Compound & Symmetry & System & Method & Remark & Result & lab value \\
\hline
CdSnTe2 & R-3m & (11-20) surface, 6.7 Å film & DFT-PBE & - & average nearest-neighbor distance 2.926 Å; slab thickness between the outermost nuclei 4.487 Å; closest atom–atom distance 2.855 Å & - \\
ordered Ba$_{0.5}$Ca$_{0.5}$WO$_4$ & I-4 & - & DFT-PBEsol & - & theoretical largest E$_g$ near the Fermi energy 4.243 eV; theoretical occupied-unoccupied gap 4.243 eV & - \\
ordered GeTe$_{0.75}$S$_{0.25}$Se & - & atomically thin sheet & SevenNet-l3i5 (machine-learned potential) & doubtful: the cell and its end members may not have kept one structure & enthalpy of mixing from the two-dimensional end members GeSSe and GeTeSe of the same structure type -5.183 meV per atom & - \\
(11-20) ordered ZnSe$_{0.5}$Te$_{0.5}$ surface & P3m1 & film thickness 4.1 Å & DFT-PBEsol & - & conduction band minimum below the vacuum level 3.06 eV & - \\
GaBNAs & Pmn2$_1$ & - & MACE-MPA-0 (machine-learned potential) & - & E$_{form}$ -0.17 eV per atom & - \\
NbCo3 & P63/mmc & (0001) surface, 6.2 Å film & RPBE & - & near-Fermi-level density of states (DOS, window half-width ≈ 0.2 eV) 1.850 states/eV per atom & - \\
(110) MoGeSi surface & I4mm & film thickness 4.6 Å & DFT-PBE & doubtful: it includes the strain energy of another functional's geometry & specific surface energy 1.81 J m⁻² & - \\
LaPd2AsP & I4mm & - & LAK & doubtful: it includes the strain energy of another functional's geometry & enthalpy of mixing ΔH$_{mix}$ from the I4/mmm end members LaPd$_2$As$_2$ and LaPd$_2$P$_2$ 4.078 meV per atom & - \\
3R-niobium diselenide & - & atomically thin sheet, layer number N = 1 & rev-vdW-DF2 & doubtful: the k-mesh, or the interpolation on it, may be too coarse & near-Fermi-level density of states (DOS, window half-width ≈ 0.2 eV) 0.920 states/eV per atom & - \\
1T-rhodium ditelluride & P-3m1 & - & PBE+D3(BJ) & - & near-Fermi-level density of states (DOS, window half-width ≈ 0.4 eV) 0.508 states/eV per atom & - \\
marcasite-type RuAs2 & Pnnm & - & DFT-PBEsol & - & a 5.431 Å; cell length b 6.171 Å; unit-cell parameter c 2.967 Å; crystallographic density D$_x$ 8.380 g/cm3; average nearest-neighbor distance 2.435 Å; closest atom–atom distance 2.435 Å & a = 5.428, b = 6.183, c = 2.969 Å (diffraction, on the paper's own axes), density = 8.25 g/cm³ (anduoite (marcasite type)) \\
GeBi$_2$Te$_4$ & R3m & atomically thin sheet, 2-layer stack & rev-vdW-DF2 & doubtful & work function 5.44 eV & - \\
(11-20) ordered In$_{0.8}$Ga$_{0.2}$P$_{0.2}$As$_{0.8}$ surface & R3m & film thickness 4.2 Å & DFT-PBEsol & - & specific surface energy 0.47 J m⁻² & - \\
Ta2WS6 & Cm & sheet, 2 layers & PBE+D3(BJ) & - & work function 5.94 eV & - \\
(110) rock-salt lithium chloride surface & - & film thickness 14.3 Å & HSE06@PBE & - & theoretical band-gap energy 6.40 eV & bulk LiCl (rock salt, Fm-3m): band gap = 9.4 eV (mostly low-temperature values) \\
(001) CrGeTe$_2$ surface & Pnnm & film thickness 4.1 Å & DFT-PBE & - & theoretical band-gap energy 0.00 eV & - \\
(11-20) GeSi$_3$C$_3$Sn surface & P3m1 & film thickness 8.5 Å & DFT-PBE & - & specific surface energy 0.87 J m⁻² & - \\
cuprostibite (dicopper antimonide) & - & - & DFT-r2SCAN & - & near-Fermi-level density of states (DOS, window half-width ≈ 0.2 eV) 0.295 states/eV per atom & - \\
ordered Ta$_{0.25}$Nb$_{0.75}$N & Imm2 & - & PET-MAD-S 1.6 (machine-learned potential) & - & lowest ω$_{opt}$(Γ) (< 0 if imaginary) 144.0 1/cm & - \\
Al$_3$CuNi & P3m1 & - & DFT-PBE & - & E$_{form}$ -0.43 eV per atom & - \\
Al4PAsSb2 & R3m & (11-20) surface, 4.2 Å film & DFT-PBE & - & theoretical minimum direct energy gap 1.820 eV & - \\
(001) rock-salt strontium sulphide surface & - & film thickness 14.8 Å & DFT (LDA) & - & specific surface energy 0.51 J m⁻² & - \\
ordered Ga$_{0.5}$Al$_{0.5}$Sb$_{0.5}$As$_{0.5}$ & Cm & - & DFT (LDA) & - & effective mass of electrons 0.03 m_0 & - \\
W3MoGeSi7 & Pm & - & DFT (LDA) & - & near-Fermi-level density of states (DOS, window half-width ≈ 0.4 eV) 0.145 states/eV per atom & - \\